1. O6 Pb1 Sr2 Ti1 (space group No. 38), at 3 GPa: MACE-MPA-0 (machine-learned potential) mean atomic volume 14.0 Å³ per atom
2. O12 P3 Rb1 Sn2 (space group No. 148), +0.8% uniaxial strain along [0001]: PBEsol mean atomic volume 13.5 Å³ per atom; vs measured: unstrained O12 P3 Rb1 Sn2 (R-3): volume 13.39 Å³/atom (293 K, diffraction)
3. ordered Sn$_{0.5}$Si$_{0.5}$Se$_{2}$ (space group No. 216): MACE-MPA-0 (machine-learned potential) wavenumber of the lowest-lying optical phonon at the Brillouin zone centre (negative if imaginary) -101.4 cm-1
4. C5 Hf2 W1 Zr2 (space group No. 166), +0.5% biaxial strain in the (0001) plane: PBEsol computed VBM–CBM gap 0.00 eV
5. PtRu2GaAl2 (space group Cmmm), at 5 GPa: PBE+SOC density of states at the Fermi level 0.214 states/eV per atom
6. D022 niobium trialuminide: PBE wavenumber of the lowest-lying optical phonon at the Brillouin zone centre (negative if imaginary) 166.4 cm-1
7. CdZnS2 (space group P3m1), +3% biaxial strain in the (0001) plane: GLLB-SC m$_{h}$* (harmonic average over directions) 0.470 m_0
8. Al1 Co2 Si2 (space group No. 164), +3.38% shear strain between [11-20] and [0001]: PBE D(E) averaged from about 0.2 eV below to about 0.2 eV above E$_{F}$ 0.305 states/eV per atom, energy difference ΔE with respect to the unstrained lattice 3.219 meV/atom, shear stress 2.540 GPa
9. Li2 Nb1 O6 Ta1 (space group No. 146), -0.8% uniaxial strain along [11-20]: PET-MAD-S 1.6 (machine-learned potential) energy difference ΔE with respect to the unstrained lattice 0.348 meV/atom, uniaxial tensile stress (negative in compression) -1.427 GPa
10. diamond-cubic germanium: PET-OMat-S (machine-learned potential) G$_{VRH}$ 41.93 GPa, aggregate Young's modulus Y (VRH) 100.5 GPa, elastic modulus C$_{11}$ 95.94 GPa, elastic modulus C$_{12}$ 35.32 GPa, elastic modulus C$_{44}$ 52.11 GPa, VRH Poisson's ratio 0.198; vs measured: shear modulus 54.8 GPa, Young's modulus 130 GPa, C11 124 GPa (diamond, 298 K, ultrasound), C12 48 GPa (cubic, single crystal, 298 K), C44 67.1 GPa (diamond structure), Poisson's ratio 0.27 (298 K)
11. TiTaO4 (space group P-4m2), on the lattice of ScTaO4: PBE net magnetic moment μ 0.15 μB/atom
12. ordered Mg$_{0.5}$Cd$_{0.5}$Br$_{2}$, free-standing 2D crystal: HSE03 computed VBM–CBM gap 4.53 eV
13. Ag1 Bi1 La1 Sb1 (space group No. 129): r2SCAN+SOC mean atomic volume 27.8 Å³ per atom
14. Fe1 Pd3 (space group No. 221), on the lattice of Ni3Fe: r2SCAN+rVV10 D(E) averaged from about 0.2 eV below to about 0.2 eV above E$_{F}$ 0.614 states/eV per atom, Fermi-surface average of v$_{F}$ 4.277 10⁵ m/s, spin polarization near the Fermi level -46.47 %, largest atomic spin magnetic moment 3.213 Bohr magnetons; vs measured: unstrained Fe1 Pd3 (Cu3Au type, Pm-3m): ordered moment 2.73 μB (for Fe, 300 K, neutron diffraction and magnetization)
15. Cu1 Ni2 Sn1 (space group No. 40), +0.5% biaxial strain in the (001) plane: MACE-MPA-0 (machine-learned potential) mean atomic volume 13.4 Å³ per atom; vs measured: unstrained Cu1 Ni2 Sn1 (Fm-3m): volume 13.05 Å³/atom (diffraction)
16. Ba3 Hf1 O9 Ti2 (space group No. 38), +2.4% uniaxial strain along [001]: r2SCAN longest Ti–neighbour distance in the first coordination sphere 1.971 Å, average lateral strain -0.381 %